{"formula": "Co3Si", "sg": "P63/mmc", "case": "cadmium at the cobalt position, 1 in 18", "xc": "LDA", "near-Fermi-level density of states (DOS, window half-width ≈ 0.4 eV) [states/eV per atom]": 1.387}
{"formula": "ScAlO3 perovskite", "sg": "Pnma", "case": "Mo substituting for Al, 1 in 8", "xc": "r²SCAN+rVV10", "net μ_spin per cell [μB]": 3, "maximum spin magnetic moment on a single atom [μB]": 1.721}
{"formula": "PtAu2", "sg": "P-3m1", "case": "neutral Pt vacancy, 27-atom cell, Pt-rich", "xc": "PBEsol", "formation energy [eV]": 1.4}
{"formula": "Ga2Cu3Au6 (100) surface", "sg": "P-1", "case": "13.7 Å film", "xc": "LDA", "remark": "doubtful: the cells may differ in a second way, such as a distortion that only some of them made, so their differences needn't come from the stated change", "near-Fermi-level density of states (DOS, window half-width ≈ 0.2 eV) [states/eV per atom]": 0.320}
{"formula": "ordered CsSrP0.5As0.5", "sg": "P4mm", "case": "neutral cesium vacancy (next to 1 P), 24-atom cell", "xc": "r²SCAN+rVV10", "net μ_spin per cell [μB]": 0.925, "maximum spin magnetic moment on a single atom [μB]": 0.064}
{"formula": "PdFeYSi2 (100) surface", "sg": "I-4m2", "case": "5.9 Å film", "xc": "HISS", "remark": "doubtful", "near-Fermi-level density of states (DOS, window half-width ≈ 0.2 eV) [states/eV per atom]": 0.312}
{"formula": "MgHfRhGa", "sg": "F-43m", "case": "Zn substituting for Ga, 1 in 8", "xc": "r²SCAN+SOC", "energy of substitution [eV]": 0.3}
{"formula": "La2PdGe2", "sg": "C2/m", "xc": "r²SCAN+rVV10", "near-Fermi-level density of states (DOS, window half-width ≈ 0.4 eV) [states/eV per atom]": 0.537}
{"formula": "Mg2Zr4CN", "sg": "P-3m1", "case": "neutral Mg interstitial, 32-atom cell, from the pure elements", "xc": "LDA", "remark": "doubtful: it includes the strain energy of another functional's geometry", "formation energy [eV]": 1.1}
{"formula": "Ga4Pt5Ba2", "sg": "Fmmm", "case": "neutral barium vacancy, 33-atom cell", "xc": "r²SCAN+SOC", "near-Fermi-level density of states (DOS, window half-width ≈ 0.4 eV) [states/eV per atom]": 0.348}
{"formula": "InRh3Mg2", "sg": "Cmmm", "xc": "LDA", "remark": "doubtful: it includes the strain energy of another functional's geometry", "formation energy [eV per atom]": -0.5}
{"formula": "SnMnTl2Te4", "sg": "I-42m", "expt.": "volume = 31.72 Å³/atom (175 K, diffraction)", "xc": "HSE06", "remark": "not the ground state", "V/N [Å3/atom]": 33}
{"formula": "Al6ZnAg3", "sg": "P-3m1", "case": "neutral aluminum vacancy (site 1 of 3), 40-atom cell", "xc": "r²SCAN+rVV10", "near-Fermi-level density of states (DOS, window half-width ≈ 0.4 eV) [states/eV per atom]": 0.328}
{"formula": "CoSn8", "sg": "P-62m", "xc": "PBEsol", "near-Fermi-level density of states (DOS, window half-width ≈ 0.2 eV) [states/eV per atom]": 0.516, "VRH shear modulus G [GPa]": 10.08, "VRH-averaged elastic modulus E [GPa]": 28.52, "elastic stiffness c11 [GPa]": 65.72, "elastic stiffness c12 [GPa]": 53.35, "elastic stiffness c13 [GPa]": 46.34}
{"formula": "Ta2Hf3S2Se8", "sg": "P1", "case": "bromine at the selenium position (site 1 of 8), 1 in 16", "xc": "r²SCAN+D3(BJ)", "length of lattice vector a [angstrom]": 3.618, "cell parameter along the b axis [angstrom]": 8.900, "unit-cell parameter c [angstrom]": 11.39, "avg. dopant–NN distance (3 neighbors) [angstrom]": 2.823, "atomic volume change ΔΩ/Ω_0 [%]": 1.213}
{"formula": "TaWCr2", "sg": "P4/mmm", "xc": "r2SCAN", "near-Fermi-level density of states (DOS, window half-width ≈ 0.4 eV) [states/eV per atom]": 0.600}
{"formula": "ZrHf2S4Te2", "sg": "C2/m", "case": "two-dimensional crystal, 2 layers", "xc": "r²SCAN+SOC", "theoretical bandgap [eV]": 0.2}
{"formula": "ThCr2Si2-type Ru2BaAs2 (101) surface", "case": "7.8 Å film", "xc": "r²SCAN+rVV10", "E_vac − E_F [eV]": 4.2}
{"formula": "rhombohedral potassium niobate", "case": "nickel at the niobium position, 11.1% Ni", "xc": "HSE06", "remark": "doubtful", "theoretical maximum bandgap in the neighbourhood of the Fermi energy [eV]": 1.750, "net μ_spin per cell [μB]": 0.987}
{"formula": "Co3GaAl2", "sg": "P4/mmm", "case": "(110) surface, 8.0 Å film", "xc": "r2SCAN", "near-Fermi-level density of states (DOS, window half-width ≈ 0.2 eV) [states/eV per atom]": 0.636}
{"formula": "Al9Ni4Pt2", "sg": "R3", "xc": "r2SCAN", "mass per unit volume [g/cm^3]": 6.675, "mean nearest-neighbor separation [angstrom]": 2.443, "length of lattice vector a [angstrom]": 7.080, "unit-cell parameter c [angstrom]": 14.92, "mean Ni–neighbor distance (11 nearest neighbors) [angstrom]": 2.578, "mean Pt–neighbor distance (11 nearest neighbors) [angstrom]": 2.619}
{"formula": "CoTl3Cl5", "sg": "I4/mcm", "case": "neutral thallium vacancy (10-fold site), 36-atom cell", "xc": "ωB97X", "net μ_spin per cell [μB]": 13}
{"formula": "CuCo4Ti5", "sg": "P4/mmm", "xc": "r2SCAN", "net magnetic moment μ [μB/atom]": 0.3}
{"formula": "Al13Ge2P10Sb5", "sg": "P1", "case": "middle pair", "xc": "HSE06", "remark": "doubtful: it includes the strain energy of another functional's geometry", "energy change ΔE on forming the pair from isolated defects [eV]": -0.256}
{"formula": "In3S4", "sg": "I41/amd", "case": "tin at the indium position (6-fold site), 1 in 12", "xc": "r2SCAN", "near-Fermi-level density of states (DOS, window half-width ≈ 0.4 eV) [states/eV per atom]": 0.254}
{"formula": "orthorhombic dimolybdenum carbide (110) surface", "case": "7.4 Å film", "expt.": "Mo2C (phase not stated): work function = 4.74 eV", "xc": "HSE06", "E_vac − E_F [eV]": 3.8}
{"formula": "Co3RuMn4", "sg": "Pmmm", "case": "iridium at the ruthenium position, 1 in 4", "xc": "PBEsol", "length of lattice vector a [angstrom]": 2.843, "cell parameter along the b axis [angstrom]": 4.053, "unit-cell parameter c [angstrom]": 8.068, "avg. dopant–NN distance (14 neighbors) [angstrom]": 2.662, "atomic volume change ΔΩ/Ω_0 [%]": 0.423}
{"formula": "rhombohedral perovskite CuLaO3", "case": "nickel at the copper position, 1 in 8", "xc": "BEEF-vdW", "near-Fermi-level density of states (DOS, window half-width ≈ 0.4 eV) [states/eV per atom]": 0.263}
{"formula": "Sc4PdNi2Cu", "sg": "R-3m", "case": "Zn substituting for Pd, 1 in 4", "xc": "PBEsol", "near-Fermi-level density of states (DOS, window half-width ≈ 0.4 eV) [states/eV per atom]": 0.716}
{"formula": "Fe2BaH6 (10-11) surface", "sg": "P6/mmm", "case": "9.2 Å film", "xc": "r2SCAN", "E_vac − E_F [eV]": 3.6}
{"formula": "W3Si5C8", "sg": "Cm", "xc": "optPBE-vdW", "near-Fermi-level density of states (DOS, window half-width ≈ 0.4 eV) [states/eV per atom]": 0.219}
{"formula": "InSbSe2 (11-20) surface", "sg": "R-3m", "case": "10.4 Å film", "xc": "HSEsol", "theoretical bandgap [eV]": 0.0}